Calculated properties

Within PW91, the Ge(Si) defect in MoSiAs (P4/nmm) (1/8 substitution) (remark: doubtful: it includes the strain energy of another functional's geometry) is found to have a substitution energy of 0.55 eV. Within PBEsol, the neutral V(Sb) defect (next to 3 Se and 3 Te) in a sheet of Sb2SeTe2 (35-site supercell) is found to have a z_max − z_min of the atomic positions of 7.295 angstrom, an avg. 1NN radial relaxation around the defect (+ outward, − inward) of 0.111 angstrom and a largest displacement magnitude among host-lattice atoms of 0.301 angstrom. Within PBE+D3(BJ), an atomically thin sheet of NbWReS6 (Cm) (2L) (remark: doubtful) is found to have an ionization energy of 5.26 eV. Within PBEsol, the neutral V(Cd) defect (site 2 of 2) in MgCd2Zn3O6 (P3m1) (36-site supercell) (remark: doubtful: the moment doesn't fit the electron count, so bands are partly filled on this k-mesh) is found to have a theoretical widest gap in the density of states around EF of 0.447 eV and a theoretical E_gap (HOMO-LUMO) of 0.000 eV. Ge4Bi3SbTe10 (Pm) was studied in revPBE (remark: doubtful: the k-points may have missed a band edge, or a crossing of bands), where its effective mass of electrons equals 0.22 m_0. Within PBEsol, a (11-20) slab of KO3Br (roughly 12 Å in thickness, outermost O sites occupied by S) is found to have a mean nearest-neighbour (NN) spacing of 1.946 angstrom, a z_max − z_min of the atomic positions of 12.28 angstrom and a substituent–host NN distance in the slab of 2.125 angstrom. Within PBEsol, rock salt NbC (Fm-3m) is found to have an electronic density of states near the Fermi level (within about 0.2 eV) of 0.358 states/eV per atom and an average Fermi velocity of 8.246 10⁵ m/s. Within WC, a sheet of HfTiS2Se2 (P2/m) (1 layer) is found to have an ionization energy of 5.56 eV. A (101) slab of SrFe2As2 (~8 Å thick) was studied in PBE (remark: doubtful), where its electronic density of states near the Fermi level (within about 0.2 eV) equals 0.899 states/eV per atom. Within r2SCAN, the neutral V(Bi) defect in demicheleite-(I) (BiSI) (Pnma) (24-atom cell, μi = μi(pure element)) is found to have an energy of formation of 3.15 eV. Within LDA, Sb substituting for Pb in SrPbNb2O6 (Fm-3m) (1 in 4) (remark: doubtful: the cell's symmetry or starting geometry may have kept it from a lower structure) is found to have an electronic density of states near the Fermi level (within about 0.4 eV) of 0.358 states/eV per atom. Within PBE+D3(BJ), BiSb3Se3Te3 (Cm) is found to have an alloy formation enthalpy from the C2/m parent compounds Sb4Se3Te3 and Bi4Se3Te3 of -0.907 meV/atom. Within r2SCAN, Ga4Al2PN5 (C2) is found to have a formation enthalpy of -0.73 eV/atom. Within PBE+D3(BJ), the Te(Se) defect in ordered InSe0.5S0.5 (P-6m2) (1/8 substitution) is found to have a cell parameter a of 3.960 angstrom, a lattice parameter c of 16.60 angstrom, an average nearest-neighbor distance at the 3-coordinate dopant site of 2.791 angstrom and a volumetric strain based on volume per atom of 1.405 %. C substituting for N (next to 2 In and 4 Sc) in ScInN2 (P4/mmm) (1 in 16) was studied in PBEsol, where its cell parameter a equals 3.234 angstrom, its lattice parameter c equals 4.588 angstrom, its average nearest-neighbor distance at the 6-coordinate dopant site equals 2.288 angstrom and its volumetric strain based on volume per atom equals 0.507 %. Co2NiCl5Br (Cm) was studied in rev-vdW-DF2, where its average volume per atom equals 20.5 Å³ per atom. ordered Sn0.25Si0.75C (P-43m) was studied in PBE, where its average volume per atom equals 11.8 Å³ per atom. A (001)-oriented surface of pyrite-type CdSe2 (Pa-3) (10.1 Å thick layer) was studied in PBE0@PBE, where its ionization energy equals 5.82 eV. BiVC2 (P3m1) was studied in vdW-DF-C09, where its electronic density of states near the Fermi level (within about 0.2 eV) equals 0.484 states/eV per atom. Measurements on PbS0.5Se0.5 (alloy, Fm-3m) find a band gap of 0.33 eV (300 K). ordered PbS0.5Se0.5 (P2/m) was studied in PBE0@PBE, where its theoretical electronic band gap equals 1.15 eV. Within PBEsol, a (110)-oriented surface of cubic Na3Bi (13.4 Å thick layer) is found to have an E_surf of 0.39 J m-2. Within PBE, a (001)-oriented surface of rutile MgF2 (4.6 Å thick layer) is found to have an electron affinity of 2.00 eV. Within PBEsol, the Sn(Sb) defect in a sheet of InSbSe2Te (14.3% Sn-doped) is found to have a theoretical widest gap in the density of states around EF of 0.418 eV and a theoretical E_gap (HOMO-LUMO) of 0.000 eV. Within PBEsol, a (100) slab of GeSiN2O (~10 Å thick, indexed on the ordered crystal's axes, outermost N replaced by Sb) is found to have a mean nearest-neighbour (NN) spacing of 1.812 angstrom, a z_max − z_min of the atomic positions of 10.29 angstrom and a substituent–host NN distance in the slab of 2.519 angstrom.